Task: estimate the SevenNet-l3i5 (machine-learned potential) result for Ca1 O4 Rh2 (Fd-3m, cubic) (+4.5% uniaxial deformation along [111]).
Answer: average volume per atom 13.1 A^3/atom
In experiments on unstrained Ca1 O4 Rh2 (Pnma), the volume is 10.48 Å³/atom (diffraction).

Q: What does r²SCAN give for Cd1 Mg2 Te4 Zn1 (P3m1, trigonal)?
A: The effective mass of electrons is 0.16 m0.

Task: estimate the vdW-DF-cx result for Cu2 Rh1 (P-3m1, trigonal).
Answer: density of electronic states g(E) within roughly 0.2 eV on either side of the Fermi level 0.819 states/eV per atom

Q: What does PET-OMAD-S+D3(BJ) (machine-learned potential) give for Ga1 In1 P1 Sb1 (P3m1, trigonal) (remark: without LO-TO splitting)?
A: The highest optical phonon frequency at Γ is 337 cm^-1.

Task: estimate the PBEsol result for C1 N1 Ta1 W1 (Pm, monoclinic).
Answer: density of electronic states g(E) within roughly 0.4 eV on either side of the Fermi level 0.284 states/eV per atom

Q: What does PBEsol give for 4H-Ag (P63/mmc) (+1.5% uniaxial strain along [1-100]) (remark: without LO-TO splitting)?
A: The highest optical phonon frequency at Γ is 180 cm^-1.

Task: estimate the PBE result for H6 In1 O6 Y1 (P-6, hexagonal).
Answer: calculated lowest direct band-gap energy E_dir 3.113 eV

Task: estimate the SevenNet-0 (machine-learned potential) result for Hf1 N2 Nb1 (P-6m2, hexagonal).
Answer: minimum optical phonon frequency ω_min at the Γ point (imaginary modes negative) 113.3 cm^-1